Computed values

Formula	Space group	Theory	net spin moment [μ_B/atom]	observed
PbMn$_{13}$SeS$_{13}$	R3	HSE	0.00	-
Na$_2$Sc$_{24}$Sb$_6$N$_{21}$	C2/m	r²SCAN	0.00	-
YWSbO6	P212121	HSE	0.00	-
Zn3V2O8	Cmce	r²SCAN	0.00	-
1T-iridium ditelluride	-	r²SCAN	0.00	-
Ti$_9$W$_{11}$N$_{20}$	Pm	r²SCAN	0.00	-
MnCu$_3$	Pm$\bar{3}$m	r²SCAN	0.00	-
FeNi$_3$	C2/m	r²SCAN	1.30	FeNi3 (Pm-3m): saturation moment per atom 1.183 μB (magnetic induction)